Computed values

| Formula | Symmetry | Case | Functional | Remark | Calculated band gap Eg [eV] | experiment |
|---|---|---|---|---|---|---|
| SrCd4Ge3 | P4/mmm | - | r2SCAN | - | 0.00 | - |
| Yb3Mg | Pm-3m | - | r2SCAN+rVV10 | - | 0.00 | - |
| KPd2S3 | R-3m | - | r2SCAN | - | 1.15 | - |
| ZnTe2O5 | Pbcn | - | HSE06 | - | 3.34 | - |
| NbMoB3 | Cmcm | - | r2SCAN | - | 0.00 | - |
| Rb2Ga2Sb2O7 | P-3m1 | - | HSE06 | - | 4.56 | - |
| indium antimonate | I41md | - | HSE06 | - | 2.31 | - |
| YIr2Al | R-3m | - | r2SCAN | - | 0.00 | - |
| β-plumbous fluoride | - | - | HSE06 | - | 5.73 | band gap = 5.0 eV (cubic) |
| Pd6SiP | Amm2 | - | r2SCAN | - | 0.00 | - |
| BePdS2 | P-4m2 | start: r²SCAN | GW (G0W0@r2SCAN) | - | 1.60 | - |
| lithium magnesium germanate | Pmn21 | - | r2SCAN | - | 4.72 | band gap = 5.47 eV (orthorhombic Pmn2_1, powder, 300 K, diffuse reflectance spectroscopy) |
| RuP4 | C2/m | - | HSE06 | - | 0.00 | RuP4 (r, CdP4 type, P21/c): band gap = 0.38 eV (powder, 300 to 500 K, thermal gap, twice the resistivity activation energy, resistivity vs temperature) |
| Nd4Ti3O12 | R-3 | - | r2SCAN | 4f levels left out | 3.43 | - |
| BeSi2CN2 | Cm | - | HSE06 | - | 3.11 | - |
| CsNa2As | Fm-3m | - | G0W0 with spin-orbit coupling | - | 1.73 | - |
| NaSnO(PO4) | C2/c | - | LDA | - | 3.47 | - |
| CaAs2O6 | P-31m | - | HSE06 | - | 5.67 | - |
| germanium(II) telluride | Pmc21 | start: r²SCAN | GW (G0W0@r2SCAN) | - | 0.59 | GeTe (R3m): optical gap = 0.8 eV (crystalline, approximate absorption edge, probably Burstein-shifted above the true gap) |
| LiWN2H3 | P-6m2 | - | DD-r2SCANH with spin-orbit coupling | - | 2.44 | - |
| Cs2BrCl5 | P21/m | - | HSE06 | - | 4.12 | - |
| lanthanum yttrium sulfide | Pnma | - | HSE06 | - | 3.31 | LaYS3 (P21/m): band gap = 2.0 eV (at an unstated temperature) |
| rock-salt argentic oxide | - | - | r2SCAN | - | 0.00 | AgO (P21/c): band gap = 1.1 eV (upper end of a quoted experimental range) |
| LiCo2Ru2P12 | C2/m | - | r2SCAN | - | 0.00 | - |
| LiGaTeS | I212121 | - | HSE06 | - | 3.00 | - |
| BaAg2S2 | I41/amd | - | an optimally tuned hybrid with spin-orbit coupling | - | 3.65 | - |
| KZnBe3F9 | P-6c2 | - | HSE06 | - | 8.79 | - |
| Ac2CdSe4 | Fd-3m | - | r2SCAN+rVV10 | - | 1.08 | - |
| Bi2B3N3Te4 | P321 | - | r2SCAN+D4 | - | 0.41 | - |
| ZrIBr | P-3m1 | - | HSE06 | - | 0.76 | - |
| Li2ZnTiO4 | I-4 | - | DD-r2SCANH with spin-orbit coupling | - | 7.37 | - |
| SrOsH8 | Ccce | - | HSE06 | - | 4.85 | - |